Simulation summary

1. AgHg3 [P-6m2, hexagonal]: r2SCAN formation energy 0.06 eV/atom
2. Mg4NiO5 [R-3m, rhombohedral], temperature: 300: Boltzmann equation in r2SCAN+U mean width of the phonons, as a share of their frequency, at 300 K by the Boltzmann equation in r2SCAN+U 0.90 %
3. MgAs2Te4 [R-3m]: r2SCAN+rVV10 bulk modulus 36 GPa
4. CdZn4S5 [R3m]: r2SCAN net magnetic moment 0.00 μB/atom
5. Nb12SnGe3 [R-3c, rhombohedral], (21-31) surface plane: r2SCAN surface energy 2.01 J/m2
6. Zr3TiN4 [P-3m1, trigonal]: r2SCAN density 6.87 g/cm³, energy above competing phases 44 meV/atom, cohesive energy 7.02 eV/atom, states at Fermi level 0.20 per eV per atom
7. Sr4Be2GeSi3O14 [Cm, monoclinic]: r2SCAN density 4.08 g/cm³, energy above competing phases 3 meV/atom, cohesive energy 6.08 eV/atom
8. V2O5 [P4/nmm, tetragonal]: HSE06 theoretical band gap 2.20 eV; vs experiment: V2O5 (orthorhombic, Pmmn): optical gap 2.2 eV (single crystal, optical absorption edge)
9. Sc2InN [P63/mmc, hexagonal]: r2SCAN density 5.30 g/cm³, energy above competing phases 39 meV/atom, cohesive energy 5.14 eV/atom, states at Fermi level 0.54 per eV per atom
10. MgB2C [Amm2, orthorhombic], spin-orbit: if heavy: r2SCAN resistivity at 300 K of a square wire 8 nm wide in r2SCAN, with any correction for spin-orbit coupling 44.2 μΩ cm
11. ZnB2Se4 [I-4]: DD-r2SCANH with spin-orbit coupling excess of the least direct gap over the band gap by DD-r2SCANH 0.07 eV
12. Sr2Al2TiGeB2O12 [P-3], temperature: 300, mass of: Ti, mass: 178.5: Boltzmann equation in PET-MAD, on a structure that the potential relaxed and DFT didn't, with Ti's mass set to 178.5 mean lattice thermal conductivity at 300 K by the Boltzmann equation in a learned potential, with one element's mass changed 4.06 W/(m K), lattice thermal conductivity in its best direction at 300 K by the Boltzmann equation in a learned potential, with one element's mass changed 5.24 W/(m K), lattice thermal conductivity in its worst direction at 300 K by the Boltzmann equation in a learned potential, with one element's mass changed 1.68 W/(m K), ratio of the best direction's lattice thermal conductivity to the worst's at 300 K by the Boltzmann equation in a learned potential, with one element's mass changed 3.11, mean lattice thermal conductivity with one isotope of each element at 300 K by the Boltzmann equation in a learned potential, with one element's mass changed 4.10 W/(m K), mean width of the phonons, as a share of their frequency, at 300 K by the Boltzmann equation in a learned potential, with one element's mass changed 2.11 %
13. WB6C6N6 [R-3, rhombohedral], temperature: 300: Boltzmann equation in PET-MAD, on a structure that the potential relaxed and DFT didn't mean lattice thermal conductivity at 300 K by the Boltzmann equation in a learned potential 73.85 W/(m K), lattice thermal conductivity in its best direction at 300 K by the Boltzmann equation in a learned potential 101.07 W/(m K), lattice thermal conductivity in its worst direction at 300 K by the Boltzmann equation in a learned potential 19.41 W/(m K), ratio of the best direction's lattice thermal conductivity to the worst's at 300 K by the Boltzmann equation in a learned potential 5.21, mean lattice thermal conductivity with one isotope of each element at 300 K by the Boltzmann equation in a learned potential 80.44 W/(m K), mean width of the phonons, as a share of their frequency, at 300 K by the Boltzmann equation in a learned potential 0.28 %
14. KNa3Ca2Si2S8 [P2, monoclinic], temperature: 300: Boltzmann equation in the hybrid HSE06 mean width of the phonons, as a share of their frequency, at 300 K by the Boltzmann equation in HSE06 8.27 %
15. FeIrSb5Te [C2/m, monoclinic]: HSE06 theoretical band gap 0.49 eV
16. NaNiCr(PO4)2 [Cm, monoclinic]: r2SCAN+U volume 10.8 Å³/atom
17. Nb5Si3 [I4/mcm, tetragonal], (213) surface plane: r2SCAN work function 4.13 eV
18. B2 VRu [Pm-3m]: G0W0 from r2SCAN lifetime of electrons at 2 eV by G0W0 2.1 fs, inelastic mean free path of electrons at 2 eV by G0W0 0.9 nm, inelastic mean free path of electrons at 5 eV by G0W0 1.2 nm, lifetime of holes at 2 eV by G0W0 9.0 fs, inelastic mean free path of holes at 2 eV by G0W0 4.8 nm
19. Ni3Au6O14 [R-3, rhombohedral], spin-unpolarized: r2SCAN+U formation energy -0.34 eV/atom
20. RbKAl2O4 [Pbca, orthorhombic]: HSE06 theoretical band gap 5.82 eV
21. NiSi3P4 [I-42m, tetragonal]: r2SCAN lattice thermal conductivity along a at 300 K by the Boltzmann equation in r2SCAN 48.62 W/(m K), lattice thermal conductivity along b at 300 K by the Boltzmann equation in r2SCAN 48.62 W/(m K), lattice thermal conductivity along c at 300 K by the Boltzmann equation in r2SCAN 41.94 W/(m K), free path beyond which half of the heat is carried at 300 K by the Boltzmann equation in r2SCAN 228.2 nm, mean lattice thermal conductivity with one isotope of each element at 300 K by the Boltzmann equation in r2SCAN 48.30 W/(m K), share of the heat-carrying phonons' scattering that is by four-phonon collisions at 300 K by the Boltzmann equation in r2SCAN 4.5 %; vs experiment: thermal conductivity 10 W/(m K) (polycrystal, 300 K, PPMS thermal transport option)
22. Sr2NiH6 [Cmce, orthorhombic]: r2SCAN net magnetic moment 0.00 μB/atom
23. TlMoF4 [P21/c, monoclinic]: r2SCAN shear modulus 10 GPa, Young's modulus 26 GPa
24. CuAuBe2 [Fm-3m, cubic]: r2SCAN spin polarisation of the current, negative for the minority spin 0.00 %, lowest plasma frequency of any direction 9.38 eV, highest plasma frequency of any direction 9.38 eV, resistivity times mean free path 7.2 10⁻¹⁶ Ω m², resistivity times mean free path, along the best axis 7.2 10⁻¹⁶ Ω m², resistivity times mean free path, along the worst axis 7.2 10⁻¹⁶ Ω m²